DFT results

Calculations on triclinic Li3Ni8Si4O20 (P-1) with r2SCAN+U yield a density of 4.82 g/cm³, an energy above competing phases of 49 meV/atom and a states at Fermi level of 0.19 per eV per atom.
Calculations on triclinic Tl2Hg2Se3S (P1) with r²SCAN yield an electronic permittivity by r2SCAN of 8.12.
Calculations on monoclinic HgB2O3F2 (Cm) with r2SCAN+rVV10 yield a formation energy of -2.2 eV/atom.
Calculations on W2Co3Si (P63/mmc) with GGA-PBE yield a formation energy of -0.3 eV/atom.
With r2SCAN+rVV10, we obtain for Mg2BeAs2 (P3m1) a volume of 19 Å³/atom.
With r²SCAN, we obtain for Nb2GaC MAX phase (P63/mmc) a volume of 14 Å³/atom.
With rev-vdW-DF2, we obtain for NaCl-type tin monotelluride a volume of 32 Å³/atom. Experiment gives it a volume of 31.55 Å³/atom (diffraction).
With r²SCAN, we obtain for Li7Rh2Ga (Imma) a density of 3.76 g/cm³, a cohesive energy of 2.67 eV/atom and a states at Fermi level of 0.37 per eV per atom.